## rock-salt vanadium(III) nitride
vdW-DF3-opt2 results
rigidity modulus μ of the isotropic aggregate: 165 GPa
effective isotropic Young modulus Y: 424 GPa
orientation-averaged Poisson's ratio: 0.288
elastic stiffness c11: 656 GPa
elastic stiffness c12: 171 GPa
elastic stiffness c13: 171 GPa
experiment: shear modulus 142 GPa (NaCl type), Young's modulus 380 GPa (cubic, 298 K); VN (Fm-3m): Poisson's ratio 0.256 (film, VRH average of measured elastic constants), C12 135 GPa (film, line-focus acoustic microscopy); VN (cubic, Fm-3m): C11 530 GPa (epitaxial single-crystal film on MgO(001), 1.2 um thick, SAW velocity directional variation)

## C15 LaRu2 (Fd-3m)
revPBE results
V/N: 19.4 A^3/atom
experiment: volume 19.49 Å³/atom (diffraction)

## β-manganous sulfide (F-43m)
optB88-vdW results
TO phonon frequency at Γ: 290 cm-1

## spinel tritin tetranitride (Fd-3m)
PBE+D3 results
a: 9.074 Å
experiment: a = 9.037 Å (powder, neutron diffraction)

## rock-salt rubidium chloride (Fm-3m)
vdW-DF2 results
sound velocity, longitudinal: 3.26 km/s
shear wave velocity: 1.78 km/s
Debye temperature θD: 168 K
experiment: longitudinal speed of sound 3.07 km/s (rock salt, 300 K, Hill average of single-crystal elastic constants, ultrasonic pulse), transverse speed of sound 1.65 km/s (rock salt, 300 K, Hill average of single-crystal elastic constants, resonance), Debye temperature 168 K (NaCl type, calorimetric)

## hausmannite (manganomanganic oxide)
DFT-PBEsol results
remark: without LO-TO splitting
highest-frequency Γ mode without LO–TO splitting: 599 cm-1
experiment: highest zone-centre phonon 660 cm⁻¹ (tetragonal spinel, single crystal, 300 K, Raman scattering)

## Pd3P2S8 (P-3m1)
BEEF-vdW results
V/N: 26.2 A^3/atom
experiment: volume 22.54 Å³/atom (diffraction)

## Sr2(VO)3(SeO3)5 (Pnma)
r²SCAN+D4 results
a: 16.649 Å
unit-cell parameter b: 10.631 Å
c: 9.028 Å
experiment: a = 16.921, b = 10.644, c = 9.059 Å (293 K, diffraction, on the paper's own axes)